Simulation summary

| Crystal | Space group | Case | Functional | Result | experimental value |
|---|---|---|---|---|---|
| Mg3Al6Pb2C5 | P-3m1 | wavelength: 633, thickness: 10 | r²SCAN+rVV10 | smallest principal plasma frequency ħω_p 0.54 eV; width of the transparency window above the lowest plasmon 0.00 eV; optical reflectivity at a wavelength of 633 nm 24 %; LSPR quality factor −ε′/ε″ (λ = 633 nm) 0.00; lightness L* 68; a* -11 | - |
| K4CdBi2 | R-3m | - | r²SCAN+rVV10 | highest Bi-209 NQR transition frequency 71.94 MHz | - |
| NiGeS | P213 | - | DFT-r2SCAN | net magnetic moment μ 0.00 μB/atom | - |
| alpha-PdCl2 | - | - | r²SCAN+rVV10 | effective hole mass m_h* along the direction of largest mass 3.85 m0; vertical energy spacing from the valence band edge to the next band below 0.24 eV; minimum CB to CB+1 separation ΔE_min around the CBM 0.33 eV; smallest energy separation to the next band among states near the valence band maximum 0.00 eV; heaviest directional mass among electrons and holes 6.42 m0; greater of the density-of-states masses m_de and m_dh 3.26 m0 | - |
| NbSeS3 | P1 | - | r²SCAN+rVV10 | cell volume per atom 22.5 Å3/atom | - |
| RuTe2 | Pa-3 | - | DFT-r2SCAN | shear modulus 85 GPa; modulus of elasticity in tension 207 GPa | - |
| KAg5Se | P4/nmm | - | r²SCAN+rVV10 | net magnetic moment μ 0.00 μB/atom | - |
| Zn2(TeO3)Cl2 | Pccn | - | r²SCAN+D4 | cell volume per atom 19.1 Å3/atom | volume = 19.34 Å³/atom (123 K, diffraction) |
| Ti4PdSb | I422 | - | DFT-r2SCAN | volumetric mass density 6.43 g/cm³; energy of cohesion 4.56 eV per atom; density of states at the Fermi level 0.693 per eV per atom | - |
| TlAgO2 | R-3m | - | r²SCAN+rVV10 | net magnetic moment μ 0.00 μB/atom | - |
| InGaAl3As5 | P1 | - | r²SCAN+rVV10 | cell volume per atom 23.6 Å3/atom | - |
| Y2(CO3)2(SO4) | Fdd2 | - | DFT-r2SCAN | formation energy -2.36 eV per atom | - |
| Cu2HgO4 | I41/a | - | DFT-r2SCAN | net magnetic moment μ 0.00 μB/atom | - |
| Ba2Mo3N7 | P-421m | - | DFT-r2SCAN | volumetric mass density 5.12 g/cm³; energy of cohesion 5.35 eV per atom; density of states at the Fermi level 0.216 per eV per atom | - |
| NiSiSe | Pca21 | - | DFT-r2SCAN | volumetric mass density 5.97 g/cm³; decomposition energy (negative if stable) 202 meV per atom; energy of cohesion 4.27 eV per atom | - |
| Ba2CaBr6 | P-62m | - | r²SCAN+rVV10 | low-frequency dielectric constant 10.3 | - |
| BeO | P63/mmc | - | DFT-r2SCAN | volumetric mass density 2.46 g/cm³; energy of cohesion 6.17 eV per atom | BeO (P63mc): cohesive energy = 281 kcal/mol (atomization energy per formula unit); BeO (α, P63mc): density = 3.01 g/cm³ |
| PtIn10 | P4/mmm | - | DFT-r2SCAN | cell volume per atom 25.2 Å3/atom | - |
| CdSbS2Cl | Pnma | - | DFT-HSE06 | formation energy -0.65 eV per atom | - |
| RbTaO3 | R3m | - | DFT-HSE06 | computed direct gap E_g^dir 4.51 eV; computed electronic band gap E_g with SOC included 3.78 eV | - |
| KMoAsO6 | P312 | - | an independent-particle absorption spectrum (r²SCAN, shifted to HSE06's gap) | birefringence at 589 nm 0.240; index of refraction n for 589 nm light 2.11; computed offset of the absorption edge above E_g 0.50 eV | - |
| CaCd2As2 | P-3m1 | - | a calculation of effective masses (r²SCAN on HSE06's structure, without spin-orbit coupling) | effective hole mass m_h* along the direction of smallest mass 0.37 m0; effective hole mass m_h* along the direction of largest mass 0.53 m0; vertical energy spacing from the valence band edge to the next band below 0.00 eV; minimum CB to CB+1 separation ΔE_min around the CBM 0.27 eV; smallest energy separation to the next band among states near the valence band maximum 0.00 eV; larger of the average electron and hole effective masses in r2SCAN 0.41 m0 | - |
| Sr2PtAs | Fm-3m | - | DFT-r2SCAN | smallest principal plasma frequency ħω_p 4.18 eV; flat-surface solar absorptance 50 %; LSPR quality factor −ε′/ε″ (λ = 633 nm) 0.00; optical reflectivity at a wavelength of 633 nm 22 %; luminous transmittance in daylight (10 nm film) 40 % | - |
| BiCl2F | P21/m | - | DFT-HSE06 | computed direct gap E_g^dir 4.14 eV | - |